Calculated properties

Formula, Space group, Case, expt., Functional, Remark, Result
Pb2Zn3S2Se3, R3m, -, -, PBEsol, without LO-TO splitting, highest optical phonon frequency at Γ 278 cm-1
KNaZn2As2, "P-3m1, no. 164", -, -, PBEsol, -, computed lowest direct band-gap energy E_dir 0.433 eV
ottemannite (Sn2S3), -, "ε_[010] = +1.5%, uniaxial", "Sn2S3 (Pnma): a = 8.878, b = 3.751, c = 14.02 Å (diffraction, on the paper's own axes); unstrained Sn2S3 (ottemannite, Pnma): density = 4.806 g/cm³ (calculated from X-ray cell)", HSE06, -, unit-cell edge length a 9.179 angstrom; lattice parameter b 3.798 angstrom; c lattice constant 14.52 angstrom; D_calc 4.379 g cm⁻³; average nearest-neighbour interatomic distance 2.551 angstrom; shortest S–X distance (X in the first shell) 2.502 angstrom
Mg2SiO4, P-3m1, +1.2% uniaxial strain along [1-100], "unstrained Mg2SiO4 (forsterite): refractive index = 1.67 (at 589 nm, single value for birefringent crystal)", HSE06+BSE, -, refractive index at 589 nm including excitonic effects 1.752
LaAlBr6, "Fm-3m, no. 225", -, -, PET-MAD-S 1.6 (machine-learned potential), without LO-TO splitting, highest optical phonon frequency at Γ 241 cm-1
BeAg2GeS4, "I-42m, no. 121", in the BeAg2SnS4 lattice, -, r2SCAN, -, wavenumber of the lowest-lying optical phonon at the Brillouin zone centre (negative if imaginary) 47.54 cm-1
Al5AsSb4, "R3m, no. 160", -, -, LMBJ, -, computed energy gap 0.99 eV
YZn3Ru2, "Cmmm, no. 65", -, -, r2SCAN, -, computed energy gap 0.00 eV